Computed values

Experimentally, unstrained Mn5Ge3 (P63/mcm) has a band gap of 0 eV (metallic, no gap).
Q: What does DFT (r2SCAN) give for hexagonal Mn$_{5}$Ge$_{3}$ (No. 193) ((0001)-plane biaxial strain: +1.2%)?
A: The calculated band gap is 0.00 eV.

Q: What does DFT (r2SCAN) give for Y2MnZrS6 (R3) (spins parallel)?
A: The calculated band gap is 1.63 eV.

Task: estimate the mBJ result for trigonal RbCrTeO$_{6}$ (No. 149) (at 15 gigapascals).
Answer: calculated band gap 1.84 eV

Task: estimate the r2SCANh result for triclinic ordered FrBr$_{0.2}$Cl$_{0.2}$I$_{0.6}$ (No. 2) (P1-ordered, unlike-pair fraction 42%).
Answer: calculated band gap 4.58 eV

Task: estimate the TPSS result for PdSn4 (Ccce) (+2% biaxial strain in the (001) plane).
Answer: calculated band gap 0.00 eV

Task: estimate the hybrid DFT (HSE06) result for orthorhombic YO$_{3}$ (No. 63) (at the lattice parameters of LaO$_{3}$).
Answer: calculated band gap 0.00 eV

When unstrained BiO2 (C2/c) is measured, the optical gap is 2.0 eV (at an unstated temperature).
Q: What does DFT-PBEsol give for BiO2 (C2/c) (+3% biaxial strain in the (001) plane)?
A: The calculated band gap is 0.91 eV.

Task: estimate the hybrid DFT (HSE06) result for tetragonal BaAuZn$_{2}$Ge (No. 107).
Answer: calculated band gap 0.00 eV

Task: estimate the TASK result for triclinic C$_{3}$H$_{6}$N$_{10}$O$_{3}$ (No. 1) (at 2 gigapascals).
Answer: calculated band gap 1.47 eV

Q: What does GLLB-SC give for corundum-type Mg$_{4}$Ta$_{2}$O$_{9}$?
A: The calculated band gap is 7.26 eV.

Q: What does DFT-PBEsol give for ScAgSe2 (P-3m1)?
A: The calculated band gap is 0.39 eV.

Task: estimate the PBE0 result for monoclinic ordered Zn$_{0.2}$Cd$_{0.8}$Se$_{0.4}$Te$_{0.6}$ (No. 8).
Answer: calculated band gap 1.82 eV

Q: What does GW (G₀W₀@PBEsol) give for triclinic ordered Ta$_{1.5}$Nb$_{0.5}$O$_{5}$ (No. 1) ([100] axis strained uniaxially by +1.5%)?
A: The calculated band gap is 4.42 eV.

Task: estimate the DFT (r2SCAN) result for Hf2NbMo3 (R-3m) (+1% biaxial strain in the (0001) plane).
Answer: calculated band gap 0.00 eV

Task: estimate the r2SCANh result for tetragonal MnMoS$_{4}$Cl (No. 129).
Answer: calculated band gap 0.00 eV

Q: What does BLYP give for CsKZn2Bi2 (P-3m1)?
A: The calculated band gap is 0.00 eV.

Q: What does hybrid DFT (HSE06) give for hexagonal AlB$_{5}$N$_{4}$P$_{2}$ (No. 187)?
A: The calculated band gap is 1.48 eV.

Q: What does DFT (LDA) give for rhombohedral Ba$_{2}$LaSbO$_{6}$ (No. 148) ((0001)-plane biaxial strain: -0.5%)?
A: The calculated band gap is 4.07 eV.

Q: What does hybrid DFT (HSE06) give for hexagonal NpBr$_{3}$ (No. 176) ((0001)-plane biaxial strain: +1.6%)?
A: The calculated band gap is 3.31 eV.

Q: What does DFT-PBEsol give for cubic WRu$_{3}$ (No. 221)?
A: The calculated band gap is 0.00 eV.

Q: What does DFT (r2SCAN) give for monoclinic CdCl$_{3}$ (No. 5) (remark: doubtful: it relaxed to a cell whose proportions differ from the given one's by over 8%)?
A: The calculated band gap is 2.97 eV.

Experimentally, Mg0.5Zn0.5O (alloy) has a band gap of 4.5 eV (film).
Q: What does GW (G₀W₀@PBE) give for trigonal ordered Mg$_{0.5}$Zn$_{0.5}$O (No. 156) ([11-20] axis strained uniaxially by +3%)?
A: The calculated band gap is 3.43 eV.

Q: What does hybrid DFT (HSE06) give for monoclinic IrHgS$_{4}$ (No. 10)?
A: The calculated band gap is 0.00 eV.

Task: estimate the DFT-PBEsol result for tetragonal CuCd$_{2}$GaS$_{4}$ (No. 121).
Answer: calculated band gap 0.59 eV

Q: What does HSE03 give for C4N5Se3 (P-1) (+2% biaxial strain in the (001) plane)?
A: The calculated band gap is 0.00 eV.

Task: estimate the HSE03 result for rhombohedral Mo$_{3}$IrPtAl$_{3}$ (No. 146).
Answer: calculated band gap 0.00 eV

Q: What does WC give for Li2MgSnTe4 (I-4)?
A: The calculated band gap is 1.13 eV.

Q: What does DFT (LDA) give for rhombohedral KInI$_{3}$ (No. 148)?
A: The calculated band gap is 0.64 eV.

Task: estimate the DD-r2SCANH result for CsScMnI6 (P312).
Answer: calculated band gap 4.31 eV

Q: What does r2SCANh give for cubic ordered Cd$_{0.25}$Hg$_{0.75}$S (No. 215)?
A: The calculated band gap is 0.72 eV.

Q: What does r2SCAN0 give for rhombohedral ordered Mg$_{0.2}$Zn$_{0.8}$S$_{0.6}$Te$_{0.4}$ (No. 160)?
A: The calculated band gap is 2.26 eV.

Task: estimate the sX-LDA result for alpha-Bi2SeO5 (Aem2) (+4.5% biaxial strain in the (010) plane).
Answer: calculated band gap 4.06 eV